tantalum vanadium tin selenide (Ta2VSnSe8) [P3m1, trigonal]; r2SCAN+rVV10; a 3.575 Å; lattice parameter c 25.09 Å; ρ 6.957 g/cm3; average nearest-neighbor distance 2.600 Å; minimum first-shell coordination distance d_min of Sn 2.646 Å; first-shell Sn bond distance (max.) 2.651 Å
intermetallic Hf2Mn3Fe [R-3m, rhombohedral]; DFT (PBEsol); a 4.817 Å; lattice parameter c 12.10 Å; ρ 11.84 g/cm3; average nearest-neighbor distance 2.555 Å
C4H3F2N [Pbca], at 2 GPa; r2SCAN+D3(BJ); a 5.345 Å; cell parameter along the b axis 10.71 Å; ρ 1.910 g/cm3; average nearest-neighbor distance 1.168 Å; vs experiment: C4H3F2N (Pbca): a = 5.551, b = 11.017, c = 13.597 Å (120 K, diffraction, on the paper's own axes)
barium titanium sulfide (BaTiS4) [C2/c, monoclinic], biaxially strained by +1% in the (100) plane; r2SCAN meta-GGA; a 6.985 Å; cell parameter along the b axis 16.98 Å; lattice parameter c 5.756 Å; ρ 3.065 g/cm3; average nearest-neighbor distance 2.330 Å; minimum first-shell coordination distance d_min of S 2.068 Å
hafnium zirconium tantalum selenide (HfZr2TaSe8) [P2/m, monoclinic], ε_[100] = +1.6%, uniaxial; r2SCAN+D3(BJ); a 6.509 Å; cell parameter along the b axis 3.679 Å; lattice parameter c 12.36 Å; ρ 6.587 g/cm3; average nearest-neighbor distance 2.645 Å; minimum first-shell coordination distance d_min of Se 2.616 Å
MgZn5O6 [C222]; r2SCAN meta-GGA; a 4.557 Å; cell parameter along the b axis 13.67 Å; lattice parameter c 4.568 Å; ρ 5.220 g/cm3; average nearest-neighbor distance 1.970 Å; minimum first-shell coordination distance d_min of O 1.960 Å
NiZr2SbP [P6_3/mmc, hexagonal], biaxially strained by +2.4% in the (0001) plane; r2SCAN meta-GGA; a 3.933 Å; lattice parameter c 13.97 Å; ρ 6.989 g/cm3; average nearest-neighbor distance 2.619 Å; minimum first-shell coordination distance d_min of Sb 2.907 Å; first-shell Sb bond distance (max.) 2.907 Å
yttrium niobium nitride (YNbN2) [P6_3/mmc, hexagonal]; r2SCAN meta-GGA; a 3.188 Å; lattice parameter c 11.06 Å; ρ 7.155 g/cm3; average nearest-neighbor distance 2.280 Å
MoSe2 [P21/m], -2.4% biaxial strain in the (001) plane; r2SCAN+D3(BJ); a 5.795 Å; cell parameter along the b axis 3.205 Å; lattice parameter c 6.715 Å; ρ 6.766 g/cm3; average nearest-neighbor distance 2.521 Å; minimum first-shell coordination distance d_min of Se 2.488 Å; vs experiment: unstrained MoSe2 (P63/mmc): density 6.9 g/cm³
C4N5S3 [P-1, triclinic], at 3 GPa; r2SCAN+D3(BJ); a 3.965 Å; cell parameter along the b axis 8.116 Å; lattice parameter c 9.547 Å; ρ 2.471 g/cm3; average nearest-neighbor distance 1.425 Å; minimum first-shell coordination distance d_min of S 1.615 Å; vs experiment: C4N5S3 (P-1): a = 4.446, b = 8.407, c = 9.671 Å (single crystal, 293 K, single-crystal X-ray diffraction, on the paper's own axes)
Rh2O3(II)-type indium oxide; r2SCAN meta-GGA; a 7.991 Å; cell parameter along the b axis 5.527 Å; lattice parameter c 5.621 Å; ρ 7.427 g/cm3; average nearest-neighbor distance 2.146 Å; vs experiment: a = 7.929, b = 5.482, c = 5.59 Å (powder, on the paper's own axes); In2O3 (D5_3, Ia-3): density 7.179 g/cm³
intermetallic Co2Ag3Al2 [C2/m, monoclinic], biaxially strained by -1.6% in the (001) plane; r2SCAN meta-GGA; a 8.825 Å; cell parameter along the b axis 2.803 Å; lattice parameter c 8.033 Å; ρ 8.288 g/cm3; average nearest-neighbor distance 2.516 Å; minimum first-shell coordination distance d_min of Ag 2.640 Å
SrNbNO2 [Ima2], at 10 GPa; HSE06 hybrid DFT; a 7.884 Å; cell parameter along the b axis 5.633 Å; lattice parameter c 5.652 Å; ρ 5.994 g/cm3; average nearest-neighbor distance 2.025 Å; minimum first-shell coordination distance d_min of O 1.953 Å
scandium gallium aluminum nitride (Sc3GaAl2N6) [Cm, monoclinic], ε_[001] = -0.8%, uniaxial; r2SCAN meta-GGA; a 11.40 Å; cell parameter along the b axis 3.369 Å; lattice parameter c 7.636 Å; ρ 3.906 g/cm3; average nearest-neighbor distance 1.960 Å; minimum first-shell coordination distance d_min of Sc 2.029 Å
magnesium cadmium mercury telluride (MgCd2Hg2Te5) [Cm, monoclinic]; r2SCAN meta-GGA; a 15.34 Å; cell parameter along the b axis 4.641 Å; lattice parameter c 11.33 Å; ρ 6.099 g/cm3; average nearest-neighbor distance 2.823 Å; β (conventional cell) 119.6 deg
CdBiAsO5 [P-1], +1.5% biaxial strain in the (001) plane; r2SCAN meta-GGA; a 5.575 Å; cell parameter along the b axis 7.096 Å; lattice parameter c 7.022 Å; ρ 6.638 g/cm3; average nearest-neighbor distance 1.873 Å; minimum first-shell coordination distance d_min of O 1.691 Å